formula  space group  method  result  expt.
GeSeS  C2/c  DD-r2SCANH with spin-orbit coupling  excess of the least direct gap over the band gap by DD-r2SCANH 0.06 eV  -
CsNiAl<sub>2</sub>Si  P4/nmm, tetragonal  r2SCAN+rVV10  volume 21 Å³ per atom  -
Au$_3$K$_2$Te$_3$  P6$_3$/mcm  r2SCAN meta-GGA  magnetic moment 0.0 μB per atom  -
MoTa$_5$Te$_4$  Cmmm  r2SCAN meta-GGA  phonon-limited resistivity at 300 K 51 μΩ cm  -
Th$_2$KSb$_3$  P-3m1  r2SCAN+rVV10  magnetic moment 0.0 μB per atom  -
Zn$_2$PI  Pna2$_1$  r2SCAN+rVV10  shear modulus 20 GPa; Young's modulus 53 GPa  -
SnLi$_2$TeO$_6$  Pnn2  G0W0 from r2SCAN  theoretical band gap by G0W0 5.12 eV  band gap 4.0 eV
Zn$_5$Sc$_4$Li  C2/m  r2SCAN meta-GGA  magnetic moment 0.0 μB per atom  -